First-principles data

DFT (PBEsol) gives B5As3Sb2 (space group C2) a direction-averaged hole mass mh (harmonic mean) of 0.230 m0, an isotropic shear modulus μ (Hill approximation) of 109.1 GPa, an E_Hill of 253.2 GPa, a Poisson's ratio νH in the Hill approximation of 0.161 and a HV (empirical estimate) of 16.47 GPa.
Measurements on BaZrO3 (Pm-3m) find a Debye temperature of 544 K (from elastic constants, ultrasonic pulse echo). hybrid DFT (HSE06) gives cubic BaZrO3 (space group Pm-3m) a polycrystalline longitudinal sound velocity of 6.947 km/s, a polycrystalline shear wave velocity of 4.041 km/s and an elastic-constant Debye temperature TD of 544.5 K.
PBEsol+D3(BJ) gives the RbHS(010) surface (space group P21/m) (5.0-Å-thick slab) an E_vac − E_VBM of 4.60 eV.
hybrid DFT (HSE06) predicts that a neutral vacant zinc site in MgLaZnIn2 (space group I-4m2) (25-atom supercell) has a density of states N(E) averaged over approximately EF ± 0.4 eV of 0.360 states/eV per atom.
HISS gives the SrSnS2(001) surface (space group P21/m) (11.8-Å-thick slab) a calculated band gap of 0.99 eV.
DFT (PBEsol) gives an antimony substitutional on selenium in a sheet of WMoS3Se (on 1 of 6 sublattice sites) (remark: doubtful) a vacuum work function of 5.27 eV.
HSE06+D3(BJ) predicts that a neutral vacant selenium site (3-fold site) in Zr5P2Se4 (space group C2/m) (33-atom supercell) has a density of states N(E) averaged over approximately EF ± 0.4 eV of 0.323 states/eV per atom.
r²SCAN+rVV10 gives neutral boron in an interstitial position in WPt6Ni (space group P4/mmm) (32-atom supercell) a density of states N(E) averaged over approximately EF ± 0.4 eV of 0.754 states/eV per atom, a DOS spin polarization near EF of -21.70 %, a total magnetic moment per cell of 3.64 μ_B and a maximum local spin moment of 0.989 μ_B.